r²SCAN predicts that Al2Hf2O7 (C2/m) has a b-axis length of 7.203 angstrom, a unit-cell parameter c of 5.191 angstrom, a ρ_calc of 6.489 g/cm^3, a mean nearest-neighbor separation of 1.804 angstrom and a β (conventional cell) of 107.1 degrees. GGA-PBE predicts that B3NP2 (P3m1) (remark: doubtful) has an average electron effective mass of 0.42 m_e. r²SCAN gives LaCrGe3 (P63/mmc) (-3% uniaxial strain along [11-20]) an electronic density of states near the Fermi level (within about 0.2 eV) of 0.392 states/eV per atom, a spin polarisation of the electronic states near the Fermi level of 33.55 % and a largest local spin magnetic moment μ_spin of 2.356 Bohr magnetons. In experiments on unstrained LaCrGe3 (hexagonal BaNiO3-type, P63/mmc), the ordered moment is 1.25 μB (for Cr). GGA-PBEsol gives 2H-BaCoO3 (+1% biaxial strain in the (0001) plane) a unit-cell parameter a of 5.671 angstrom, a unit-cell parameter c of 4.708 angstrom, a ρ_calc of 6.186 g/cm^3, a mean nearest-neighbor separation of 2.068 angstrom, a shortest Ba–X distance (X in the first shell) of 2.841 angstrom and a longest Ba–neighbour distance in the first coordination sphere of 2.973 angstrom. In the lab, unstrained BaCoO3 (BaNiO3 type, P63/mmc) shows a density of 6.1 g/cm³. In the lab, unstrained BaCoO3 (hexagonal, P63/mmc) shows a = 5.652, c = 4.763 Å. GGA-PBEsol gives Cs2LiSbCl6 (P4/mmm) (P4/mmm order with 67% unlike pairs) an atomic volume of 28.6 A^3/atom. GGA-PBE gives an ultrathin sheet of GeSe (+1.5% biaxial strain in its plane) an ionization energy of 4.73 eV. WC gives PtCu2 (Fm-3m) (on the lattice of PtAl2) (remark: doubtful) an electronic density of states near the Fermi level (within about 0.2 eV) of 0.456 states/eV per atom. LDA gives an ultrathin sheet of BiSbI6 (+1% uniaxial strain along a shortest lattice vector) a CBM depth below vacuum of 3.91 eV. optB88-vdW gives HfSnS2Se2 (Cm) (+1.6% biaxial strain in the (001) plane) a ΔE vs. the undeformed cell of 2.996 meV per atom and a half-trace of the in-plane stress tensor (compression negative) of 1.151 GPa. MACE-MPA-0 (machine-learned potential) gives Si3CO8 (P1) a lowest optical phonon frequency at Γ (imaginary shown as negative) of 95.81 cm-1. MACE-MPA-0 (machine-learned potential) gives Fe2Pt3Ni3 (C2/m) (+1% biaxial strain in the (001) plane) an atomic volume of 13.4 A^3/atom. rev-vdW-DF2 predicts that ordered PdGe0.5Si0.5 (Pmc21) has a calculated VBM–CBM gap of 0.00 eV.